We ran DFT-LDA on SnGe₂ in #156 and found that its K0 is 60 GPa.

When O3-NaScO₂ ((0001) biaxial strain, ε = +3%) is calculated with GLLB-SC, the computed minimum direct energy gap is 7.790 eV.

When V₅CrO₉F₃ in #38 is calculated with r2SCAN meta-GGA, the magnetic moment per atom is 0.56 μ_B/atom.

We ran r2SCAN meta-GGA on SnSi3 in C2 and found that its computed band gap Eg is 0.00 eV.

We ran PBE+D3(BJ) on BaZrO2I2 in P4mm and found that its conduction-band effective mass is 0.68 m_e.

We ran r2SCAN meta-GGA on CuPtCrF₆ in #163 and found that its magnetic moment per atom is 0.38 μ_B/atom.

We ran DFT (PBEsol) on In₆As₃SbP₂ in #157 (uniaxially strained by -1% along [0001]) and found that its lattice constant a is 7.453 angstrom, its c lattice constant is 6.983 angstrom, its crystallographic density Dx is 5.425 g/cm3, its average nearest-neighbor distance is 2.597 angstrom, its minimum first-shell distance around As is 2.631 angstrom and its maximum first-shell As–neighbour separation r_max is 2.633 angstrom.

When MgNi₄S₆ in #148 is calculated with DFT (PBEsol), the density of states within about 0.4 eV of the Fermi energy is 0.587 states/eV per atom, the Hill shear modulus is 37.38 GPa, the modulus of elasticity (Hill average) is 101.9 GPa, the elastic stiffness constant C11 is 171.7 GPa, the elastic stiffness constant C12 is 93.20 GPa and the elastic stiffness constant C13 is 99.61 GPa.

We ran DFT (PBEsol) on Na₂Sr₂CS in #174 (uniaxially strained by +1.5% along [0001]) and found that its energy relative to the unstrained structure is 0.949 meV atom⁻¹ and its uniaxial stress (tension positive) is 0.956 GPa.

We ran DFT (PBE) on Pb₂ZrNbO₆ in #123 and found that its ΔEf is -2.34 eV/atom.

When GaAlO3 in Cm (+1.5% biaxial strain in the (001) plane) is calculated with DFT (PBEsol), the lattice constant a is 12.22 angstrom, the lattice parameter b is 3.028 angstrom, the c lattice constant is 5.695 angstrom, the crystallographic density Dx is 4.703 g/cm3, the average nearest-neighbor distance is 1.835 angstrom and the minimum first-shell distance around Al is 1.780 angstrom.

We ran PET-OMat-S (machine-learned potential) on CeBC in I4mm (remark: without LO-TO splitting) and found that its highest phonon wavenumber at q = 0 (without LO–TO splitting) is 1343 cm^-1.

When InGa₅P₃As₃ in #6 is calculated with PBE0@PBE, the computed minimum direct energy gap is 2.163 eV.

When delafossite silver aluminate in #166 is calculated with DFT (PBE) (remark: without LO-TO splitting), the highest phonon wavenumber at q = 0 (without LO–TO splitting) is 670 cm^-1. In the lab, it shows a highest zone-centre phonon of 711 cm⁻¹ (3-layer polytype, powder, Raman).

When NaLaZr₂O₆ in #121 is calculated with SevenNet-l3i5+D3(BJ) (machine-learned potential), the frequency of the lowest Γ-point optical mode (negative values denote imaginary frequencies) is -129.6 cm^-1.

We ran DFT-LDA on TaReS2Se2 in P-6m2 and found that its computed band gap Eg is 0.00 eV.

When Bi₅As₃ in #160 is calculated with PET-OMAD-S (machine-learned potential), the K0 is 42 GPa.

We ran PBE+U on Sr4LaMn5O13 in Pm and found that its largest single-site spin moment (m_max) is 3.870 Bohr magnetons.

We ran DFT (PBEsol) on WMoN in #74 and found that its maximum first-shell W–neighbour separation r_max is 2.107 angstrom.

When Zn2HfSnO6 in P21/c (+3% biaxial strain in the (010) plane) is calculated with MACE-MPA-0 (machine-learned potential), the cell volume per atom is 11.9 A^3/atom.

When WHfV₂O₈ in #65 is calculated with DFT-LDA, the cell volume per atom is 10.6 A^3/atom.

When InGa2N3 in C2221 is calculated with r2SCAN meta-GGA, the crystallographic density Dx is 6.480 g/cm3, the average nearest-neighbor distance is 1.987 angstrom, the lattice constant a is 4.684 angstrom, the lattice parameter b is 13.90 angstrom and the c lattice constant is 4.665 angstrom.

When IrSTe in #8 is calculated with DFT (PBEsol), the ⟨dNN⟩ (Ir site, 6-fold coordination) is 2.509 angstrom.

When NbN in Fm-3m is calculated with DFT (PBEsol), the cell volume per atom is 10.4 A^3/atom. Experiment gives NbN (Fm-3m) a volume of 10.52 Å³/atom (diffraction).